Simulation summary

When Ba2Rh2Zn (R-3m) is calculated with GGA-PBEsol (remark: without LO-TO splitting), the highest optical phonon frequency at Γ is 217 cm-1.
We ran PET-MAD-S 1.6 (machine-learned potential) on LaScGa2 intermetallic (P4/mmm, tetragonal) (-0.5% axial strain in the [001] direction) and found that its volume per atom is 22.4 Å³/atom.
We ran HISS+SOC on body-centered cubic Ta (+1.2% axial strain in the [111] direction) and found that its calculated band gap is 0.00 eV. Experiment gives unstrained Ta (Im-3m) a band gap of 0 eV (a metal, no gap).
We ran SevenNet-0 (machine-learned potential) on Cd4Mg2Se5Te (P3m1) (at 0.5 GPa) and found that its volume per atom is 29.6 Å³/atom.
When Ca2CdSe3 (calcium cadmium selenide) (Immm, orthorhombic) is calculated with AM05 (remark: doubtful: it includes the strain energy of another functional's geometry), the ΔHf is -1.24 eV atom⁻¹.
When P2S3 (P-1, triclinic) is calculated with OFR2, the calculated band gap is 1.83 eV.
When Se4Te2Ti3 (P3m1, trigonal) is calculated with rVV10, the bulk elastic modulus is 35 GPa.
When ε-InSe (P-6m2) is calculated with LDA, the lowest zone-centre optic mode frequency (negative when imaginary) is 18.05 cm-1.
We ran MS2 on TiSn2S6 (titanium tin sulfide) (P-31m, trigonal) (remark: doubtful: it includes the strain energy of another functional's geometry) and found that its ΔHf is -0.73 eV atom⁻¹.
We ran r²SCAN on Ba2Y2Li3Ag intermetallic (I4mm, tetragonal) and found that its DOS within ~0.4 eV of EF is 0.997 states/eV per atom, its highest Gamma-point phonon wavenumber of the calculated cell is 288.1 cm-1 and its energy relative to the composition-weighted average of BaYAg2 and BaYLi2 in their P4/mmm forms is -9.687 meV/atom.
We ran B1WC on Ge2Si (I-4m2, tetragonal) and found that its calculated band gap is 1.13 eV.
When AsLa2Te (P4/mmm, tetragonal) (cell parameters taken from La2AsSe) is calculated with HISS, the lowest zone-centre optic mode frequency (negative when imaginary) is 66.03 cm-1.
When Al4N2PSb (Cm) is calculated with r²SCAN, the DOS within ~0.2 eV of EF is 0.257 states/eV per atom.
When AlGaSe5 (I-4) is calculated with AM05, the energy relative to the composition-weighted average of Ga2Se5 and Al2Se5 in their I4/m forms is 1.370 meV/atom.
We ran PET-MAD-S 1.6 (machine-learned potential) on Ag2CdGeSe2Te2 (C2, monoclinic) (-1% axial strain in the [010] direction) and found that its volume per atom is 29.2 Å³/atom.
When MgAu5 intermetallic (P-62m, hexagonal) is calculated with HSEsol, the calculated band gap is 0.00 eV.